First-principles data

compound, symmetry, system, functional, remark, result, lab value
triclinic C14H12N2O4, "P-1, triclinic", -, r2SCAN+rVV10, -, cell volume per atom 9.0 Å3/atom, "volume 9.58 Å³/atom (150 K, diffraction)"
monoclinic Br2ISc, "C2/m, monoclinic", -, RS-DDH, -, theoretical minimum direct energy gap 4.493 eV, -
trigonal Ag2C2MgO6, "P-3, trigonal", -, r2SCAN+rVV10, -, cell volume per atom 11.6 Å3/atom, -
trigonal Bi3S9Sb2Sc, "P3m1, trigonal", -, MACE-MPA-0+D3(BJ) (machine-learned potential), -, wavenumber of the lowest-lying optical phonon at the Brillouin zone centre (negative if imaginary) 14.54 cm^-1, -
trigonal Nb2O6Sr, "P-31m, trigonal", at 7.5 GPa, HSE06@PBE, -, theoretical energy gap 5.71 eV, "Nb2O6Sr (P21/c) at ambient pressure: band gap 4.18 eV (powder, UV-vis diffuse reflectance absorption edge)"
rhombohedral C4Ge3Pb2Si5, "R3m, rhombohedral", at 1 GPa, r²SCAN, -, unit cell dimension a 3.221 Å; unit-cell parameter c 79.29 Å; D_calc 5.739 g/cm^3; average nearest-neighbor distance 2.113 Å; average distance from the Pb site to the atoms in its nearest-neighbour shell 2.257 Å, -
BaPbRu2O6, P3m1, -, PBEsol, -, cell volume per atom 14.4 Å3/atom, -
monoclinic Fe3MnNiPd, "Pm, monoclinic", -, PBEsol, -, enthalpy of formation 0.11 eV/atom, -
hexagonal B2Ta, -, on the lattice of MoB2, rSCAN, -, N(E) within ~0.2 eV of EF 0.309 states/eV per atom; avg. Fermi velocity vF 9.448 10⁵ m/s, -
monoclinic BaO5SnZr, "C2/c, monoclinic", -, PBEsol, -, median of the energy distribution of optical transitions 7.854 eV, -
orthorhombic CoMnNbPt, "Pmmm, orthorhombic", -, LDA, -, MCA energy (positive for easy-axis anisotropy) -0.123 meV/atom; magnetocrystalline anisotropy energy per unit volume (positive values favor an easy axis) -1.535 MJ/m³; M_orb for the most magnetic atomic species 0.028 μ_B; Hill-averaged Poisson ratio 0.264; polycrystalline longitudinal sound velocity 5.976 km s⁻¹; transverse elastic wave velocity in the polycrystal 3.386 km s⁻¹, -
orthorhombic AuNi2Pt2Sc, "Imm2, orthorhombic", +0.8% biaxial strain in the (001) plane, r2SCAN+rVV10, -, cell volume per atom 14.9 Å3/atom, -
monoclinic C3H3BrN2S3, "P2_1/m, monoclinic", -1% biaxial strain in the (001) plane, HSE06+D3(BJ), -, theoretical energy gap 2.21 eV, -
rhombohedral BiCsInNa, "R3m, rhombohedral", -, r²SCAN, -, "D_calc 4.729 g/cm^3; average nearest-neighbor distance 3.352 Å; unit cell dimension a 5.250 Å; unit-cell parameter c 21.17 Å; ⟨dNN⟩ (In site, 6-fold coordination) 3.361 Å", -
orthorhombic CuHfPb, "Pnma, orthorhombic", -, r²SCAN, -, cell volume per atom 19.3 Å3/atom, -
hexagonal Pd2YZn, "P6_3/mmc, hexagonal", -, PET-OMAD-S (machine-learned potential), -, Voigt–Reuss–Hill shear modulus 38.96 GPa; VRH-averaged elastic modulus E 104.3 GPa; total energy with respect to the Pmma structure -119.5 meV/atom; Hill-averaged Poisson ratio 0.338; polycrystalline longitudinal sound velocity 4.347 km s⁻¹; transverse elastic wave velocity in the polycrystal 2.149 km s⁻¹, -
trigonal GaIn2SSe2, "P3m1, trigonal", at 0.5 GPa, r2SCAN+D3(BJ), -, directionally averaged hole effective mass (harmonic mean) 0.276 m₀, -
hexagonal GaPdSr, "P-62m, hexagonal", -, r²SCAN, -, wavenumber of the lowest-lying optical phonon at the Brillouin zone centre (negative if imaginary) 32.36 cm^-1, -
monoclinic CdCu2S2Se2Si, "C2, monoclinic", -, r²SCAN, -, cell volume per atom 20.7 Å3/atom, -
monoclinic AlLu2O6Sc, "C2/m, monoclinic", +3% uniaxial strain along [010], r²SCAN, without LO-TO splitting, highest phonon wavenumber at q = 0 (without LO–TO splitting) 710 cm^-1, -
tetragonal BiRh4Zn3, "I4/mmm, tetragonal", -, PET-MAD-S 1.6 (machine-learned potential), -, cell volume per atom 14.7 Å3/atom, -
orthorhombic FeSc2Si2, "Immm, orthorhombic", -, PBEsol, -, bulk modulus B 136 GPa, -
monoclinic Cu2Se3Si, "Cc, monoclinic", +0.75% biaxial strain in the (010) plane, r²SCAN, -, unit cell dimension a 6.727 Å; b 11.67 Å; unit-cell parameter c 6.728 Å; D_calc 5.198 g/cm^3; average nearest-neighbor distance 2.326 Å; d_min(Si–first shell) 2.263 Å, "Cu2Se3Si (Cc): a = 6.669, b = 11.797, c = 6.633 Å (single crystal, single-crystal X-ray diffraction, on the paper's own axes); unstrained Cu2Se3Si (β, monoclinic, Cc): density 5.15 g/cm³"
Sc2VAsO8, Amm2, -, SevenNet-0 (machine-learned potential), -, cell volume per atom 13.4 Å3/atom, -